Mg1 Mo2 N2 S2 (P3̄m1) was studied in r²SCAN with the gap of HSE06, with independent particles, where its n_max at 1550 nm equals 3.44.
Within r²SCAN, for the best-conducting or the mean polarisation, Mg11 Tm3 (Immm) is found to have a lowest plasmon energy (best-conducting or mean polarization) of 11.42 eV.
Within r2SCAN, Ba5 Ca1 Ga2 N6 (P1) is found to have an average volume per atom of 22.1 A^3/atom.
Within vdW-DF3-opt2, N2 Sr2 Zr1 (R3̄m) is found to have a magnetic moment of 0.00 μB per atom.
Within HSE06, Cl1 Ir1 S1 (P6₃mc) is found to have a theoretical VBM–CBM gap of 2.73 eV.
Al1 F1 O4 Se1 (C2/c) was studied in G₀W₀@r²SCAN (with r²SCAN's spin-orbit coupling added), where its theoretical minimum direct band gap (G0W0+SOC) equals 7.71 eV and its theoretical minimum direct gap minus fundamental gap from G0W0 with spin-orbit coupling equals 0.00 eV.
Within anisotropic Eliashberg theory in r²SCAN, Mo5C2 (C2/c) is found to have a superconducting transition temperature from anisotropic Eliashberg theory with the r2SCAN functional of 10.3 K.
Within PBEsol, C3 Hf1 Mo1 Ti1 (R3̄m) is found to have a shear modulus μ of 182 GPa and an E of 451 GPa.
Within G₀W₀@r²SCAN, Ba1 Bi2 Mg2 (P3̄m1) (start: r²SCAN) is found to have a minimum direct gap from r²SCAN-based G₀W₀ of 1.36 eV and a difference between the direct and fundamental band gaps (G0W0 from r2SCAN) of 0.00 eV.
the Br4 Cs1 Ga2 Li1 S2(11̄0) surface (P1) was studied in r2SCAN, where its specific surface energy equals 0.21 J/m^2.
CaB₂O₄-I was studied in HSE06, where its theoretical VBM–CBM gap equals 7.13 eV.
CaLaAg2O4 (P4/mmm) was studied in r2SCAN, where its magnetic moment equals 0.00 μB per atom.
F2 V1 (P3̄m1) was studied in r²SCAN+U+rVV10, where its magnetic moment equals 0.00 μB per atom.
the Mg2 O16 Zr7(122̄) surface (P1̄) was studied in r2SCAN, where its specific surface energy equals 1.07 J/m^2.
Sr3HgHf2Zr2O12 (R-3) was studied in a fit to the RPA's screening (on r²SCAN's bands), where its screening wave vector equals 1.39 Å⁻¹.
Within at 0 K, LDA, Hg1 I4 Zn1 (I4̄) is found to have a largest component of the clamped Pockels tensor of 13.23 pm/V, a maximum clamped electro-optic figure of merit n³r of 183.3 pm/V and a maximum clamped n³r/ε (ε along the applied field) of 19.15 pm/V.
Within Boltzmann equation in PET-MAD, on a structure that the potential relaxed and DFT didn't, Hf1 O1 (P6̄2m) (temperature: 300) is found to have an average fractional linewidth Γ/ω at T = 300 K from the phonon BTE with an ML potential of 0.38 %, a wave-like tunneling fraction of κL at 300 K from the Boltzmann transport equation with a machine learning potential of 0.58 %, a four-phonon scattering fraction for heat-carrying phonons at 300 K (BTE, MLIP) of 18.4 % and a Λ50 at 300 K (phonon BTE, MLIP) of 88.3 nm.
Within Meep, on r²SCAN with the gap of HSE06, LuTiTaO6 (P21/c) is found to have a wire-grid polarizer extinction ratio at 193 nm of 37.6 dB and a WGP transmittance at 193 nm of 20 %.
Sc1 Se2 Te2 Y1 (P2₁/c) (temperature: 600, bands: hse06, carriers: electrons, doping: 19) was studied in phonons at Γ and the response to a field (r²SCAN), where its static relative permittivity supplied to AMSET equals 27.5 and its effective polar optical phonon energy ħω_po equals 23 meV.
Within r²SCAN+U, the Cu2 O11 Ta4(111) surface (C2/c) is found to have a specific surface energy of 1.19 J/m^2.
alpha-MoSi2 (I4/mmm) was studied in Boltzmann transport in two models of scattering (r²SCAN's bands fitted to HSE06's, with spin-orbit coupling), where its two-signed thermopower at 600 K equals 20 uV/K.
Cd1 Cu2 Se2 Si1 Te2 (Fmm2) was studied in r²SCAN with independent particles and HSE06's gap, where its variation of the optical absorption onset with polarisation equals 0.12 eV, its IPA optical dielectric constant equals 8.74, its maximum theoretical power conversion efficiency (PCE) of a solar absorber layer 500 nm thick equals 29.5 % and its α(589 nm) equals 7.37 per μm.
Experiment gives BaMnO3 (R-3m) a volume of 12.93 Å³/atom (diffraction). 9R-BaMnO3 (R-3m) was studied in r²SCAN+U, where its average volume per atom equals 13.0 A^3/atom.
Within r²SCAN+U, Cu1 K3 O2 (Ibam) is found to have a ρ_calc of 2.99 g cm⁻³ and a decomposition energy (negative if stable) of 82 meV atom⁻¹.
Within r2SCAN, the (111) surface of ScNi (Pm-3m) (no spin) is found to have a specific surface energy of 1.66 J/m^2.
Within the Boltzmann equation for a metal (on r²SCAN's electron-phonon coupling, with PBEsol's spin-orbit correction), ScHfB4 (P6/mmm) (spin-orbit: if heavy) is found to have a r2SCAN electron-phonon resistivity at 300 K, SOC-corrected where applicable of 7.49 μΩ-cm, a ρel-ph (T = 300 K, lowest-resistivity direction) of 7.23 μΩ-cm, a maximum-to-minimum directional resistivity ratio of 1.12, an electron MFP at 300 K (r²SCAN, incl. SOC correction if any) of 17.7 nm, a r2SCAN Drude scattering time τ of electrons at 300 K, including any SOC correction of 21.6 fs and a 300 K resistivity of 8-nm-wide square nanowires from r2SCAN, corrected for spin-orbit interaction where applicable of 19.5 μΩ-cm.
Within PBEsol, NbSe2 (P63/mmc) is found to have a magnetic moment of 0.00 μB per atom.
Au1 In1 Si1 Te4 (P222) was studied in perturbation theory (r²SCAN), where its electronic dielectric constant supplied to AMSET equals 10.9.
CuAlO2 (Pna21) was studied in r2SCAN, where its formation energy per atom equals -2.09 eV per atom.
Within HSE06, Li2Al2Ta2O9 (P-3c1) is found to have a theoretical VBM–CBM gap of 5.34 eV.
Au1 Pt1 Te4 (P2/m) was studied in r²SCAN+rVV10, where its width of the energy window where the principal components of Re ε differ in sign equals 0.00 eV, its metric chroma (C*) equals 3, its L* colour parameter equals 86, its a* equals 0.00, its CIE b* equals 3 and its smallest principal value of ħω_p equals 4.34 eV.
Lu1 Nd1 O6 Sc2 (Pmc2₁) was studied in r2SCAN (remark: 4f moments left out), where its magnetic moment equals 0.00 μB per atom.